ordered Cd0.5Hg0.5S0.875Se0.125 in No. 6 | HSE06 hybrid DFT | calculated energy band gap 1.10 eV
hexagonal NiFeGe, +2.4% biaxial strain in the (11-20) plane | MACE-MPA-0 (machine-learned potential) | strain energy 8.845 meV/atom | average in-plane stress (tensile positive) 4.519 GPa
titanium oxide TiO2 in No. 152 | HSE06 hybrid DFT | calculated minimum vertical band gap 5.085 eV; vs measured: TiO2 (anatase, I41/amd): smallest direct gap = 3.98 eV (experiment quoted from earlier work)
intermetallic Co3Pt3Ni2 in No. 160 | DFT (PBE) | calculated energy band gap 0.00 eV